r2SCAN run on Ba3Dy2O3(BO3)2 (P6_3/mmc) finished: mean atomic volume = 15.9 A^3/atom
HSE06+D3 run on AuSeCl (P2_1/m) finished: mean atomic volume = 22.7 A^3/atom
PBE run on GaCr3Se6 (P31m) finished: mean atomic volume = 23.4 A^3/atom
r2SCAN run on Rb2NaMnF6 (I4/mmm) finished: mean atomic volume = 15.0 A^3/atom [experimental value: volume 15.15 Å³/atom (diffraction)]
r2SCAN+rVV10 run on Na2CdSe2 (Ibam) finished: mean atomic volume = 25.6 A^3/atom
r2SCAN+rVV10 run on KTiPSe5 (C2/m) finished: mean atomic volume = 27.5 A^3/atom
r2SCAN+U run on NaFeO3 (Pm-3m) finished: mean atomic volume = 10.4 A^3/atom
PBE run on CsBrF6 (P63mc) finished: mean atomic volume = 37.6 A^3/atom [experimental value: CsBrF6 (R-3): volume 17.48 Å³/atom (diffraction)]